formula & symmetry & case & theory & remark & result & experimental value \\
\hline
monoclinic MoSi8TaW2 & P2/m & - & DFT (PBEsol) & - & density of states N(E) averaged over approximately EF ± 0.4 eV 0.236 states/eV per atom & - \\
trigonal HfSSe & P3m1 & 2D slab, 4 layers thick & HSE06@PBE & - & theoretical minimum vertical band gap 2.493 eV & - \\
monoclinic As2Nb3P2Ta & Cm & substitutional S on the P site (next to 6 Nb), 16.7% S-doped & DFT (PBE) & - & density of states N(E) averaged over approximately EF ± 0.4 eV 0.255 states/eV per atom & - \\
YScInN3 & I4mm & neutral Sc vacancy, 30-atom cell & r2SCAN meta-GGA & doubtful: the moment doesn't fit the electron count, so bands are partly filled on this k-mesh & net magnetic moment of the simulation cell (spin only) 2.554 μB; largest local magnetic moment (spin contribution) 0.232 μB & - \\
trigonal AlAs2Ga2Sb & P3m1 & - & HSE06 hybrid DFT & - & theoretical E_gap 0.7 eV & - \\
(001)-oriented orthorhombic AuGa surface & Pnma & 9.7 Å thick film & DFT (PBE) & - & density of states N(E) averaged over approximately EF ± 0.2 eV 0.366 states/eV per atom & - \\
ThCr2Si2-type Ir2Si2Y & - & neutral N interstitial defect, 25-atom cell, chemical potentials of the pure elements & DFT (PBE) & doubtful: it includes the strain energy of another functional's geometry & E_f 0.0 eV & - \\
trigonal HfS2Se2Sn & P3m1 & substitutional Te on the Se site (next to 3 Sn), 1 of 8 replaced & r2SCAN+D3(BJ) & - & cell parameter a 3.734 Å; lattice constant c 12.37 Å; mean dopant-site bond length (CN = 3) 2.849 Å; relative change in volume per atom 1.998 % & - \\
cubic CaF8Mg3 & Pm-3m & - & DFT (PBEsol) & - & atomic volume 11 A^3/atom & - \\
SnSiO4 & C2221 & (110) surface, 15.3 Å film & r2SCAN meta-GGA & - & theoretical minimum vertical band gap 3.463 eV & - \\
Mg2Zn4S3Te3 & Cm & (010) surface, 18.5 Å film & PET-OMat-S+D3(BJ) (machine-learned potential) & - & surface energy σ 0.3 J/m² & - \\
orthorhombic GeHfSi & F222 & - & DFT (PBEsol) & - & theoretical E_gap 0.0 eV & - \\
geikielite (MgTiO3) & R-3 & P substituting for O, 16.7% P & r2SCAN meta-GGA & - & cell parameter a 5.320 Å; lattice constant c 15.44 Å; mean dopant-site bond length (CN = 4) 2.556 Å; relative change in volume per atom 19.88 % & - \\
RuCo2 & - & (100) film, about 9 Å thick ({10-12} on the underlying hexagonal axes) & DFT (PBEsol) & - & total magnetic moment per atom 0.9 μ_B/atom & - \\
(100)-oriented tetragonal CN2Nb4 surface & I4/mmm & 8.9 Å thick film & r2SCAN meta-GGA & - & density of states N(E) averaged over approximately EF ± 0.2 eV 0.478 states/eV per atom & - \\
tetragonal Co2IrTa & P4/mmm & substitutional Pd on the Ir site, 1 of 8 replaced & PET-MAD-S 1.6 (machine-learned potential) & - & substitution energy E_sub 0.6 eV & - \\
AlIn3PAs3 & Pm & - & DFT (PBE) & - & crystal density 4.802 g/cc; ⟨dNN⟩ 2.538 Å; cell parameter a 6.001 Å; b lattice parameter 4.252 Å; lattice constant c 8.500 Å; angle between the a and c axes of the conventional cell 90.10 degrees & - \\
BaCu2S2 & I4/mmm & (100) surface, 7.7 Å film & DFT (PBEsol) & - & surface energy σ 0.7 J/m² & - \\
monoclinic N8TaW7 & Pm & neutral W monovacancy (site 2 of 7), simulation box of 32 atoms & r2SCAN+D3(BJ)-ATM+SOC & - & density of states N(E) averaged over approximately EF ± 0.4 eV 0.379 states/eV per atom & - \\
(010)-oriented monoclinic N2OSiTi surface & Cc & 11.6 Å thick film & DFT (PBEsol) & - & ⟨dNN⟩ 1.697 Å; film thickness measured between the outermost atomic centers 11.20 Å; shortest interatomic distance d_min 1.613 Å & - \\
(100)-oriented monoclinic O2Si surface & P21 & 4.4 Å thick film & RPBE & - & theoretical minimum vertical band gap 5.785 eV & bulk O2Si (P42/mnm): optical gap 8.75 eV (single crystal, 290 K, optical absorption threshold) \\
rhombohedral ordered CoGe0.125Si0.875 & R3 & - & DFT-LDA & - & theoretical gap between the highest occupied and lowest unoccupied levels 0.000 eV & - \\
TiVO4 & P-421m & (100) surface, 9.2 Å film & DFT (PBE) & - & electron work function 5.7 eV & - \\
monoclinic Bi4GeSnTe8 & Cm & 2D slab, 1 ML & PBE0@PBE & - & theoretical minimum vertical band gap 1.321 eV & - \\
orthorhombic As3Ga4In4P5 & Amm2 & - & revTPSS & - & harmonic average of the effective mass of holes over crystal directions 0.124 m_0 & - \\
monoclinic ordered Zr0.5Hf0.5O2 & P21/m & substitutional In on the Zr site, 1 of 4 replaced & DFT (PBE) & - & net magnetic moment of the simulation cell (spin only) 1 μB; largest local magnetic moment (spin contribution) 0.524 μB & - \\
(100)-oriented monoclinic MoSi6W2 surface & C2/m & 11.7 Å thick film & DFT (PBEsol) & - & surface energy σ 2.7 J/m² & - \\
cubic N2O6Zn & Pa-3 & - & DFT (PBEsol) & - & cell parameter a 7.494 Å & - \\
PtTe & R-3m & (11-20) surface, 7.9 Å film & DFT (PBEsol) & doubtful: it includes the strain energy of another functional's geometry & surface energy σ 0.9 J/m² & - \\
(0001)-oriented corundum-type In2O3 surface & - & 9.7 Å thick film & DFT (PBEsol) & - & electron affinity 5.1 eV & In2O3 (Ia-3): electron affinity 4.5 eV \\
rhombohedral CNTaZr & R3m & substitutional Nb on the Ta site, 25% Nb doping, +4.5% biaxial strain in the (0001) plane & revPBE & - & density of states N(E) averaged over approximately EF ± 0.4 eV 0.345 states/eV per atom & - \\
(010)-oriented monoclinic GeSb2SnTe5 surface & Cm & 9.2 Å thick film & r2SCAN meta-GGA & - & electron work function 4.7 eV & - \\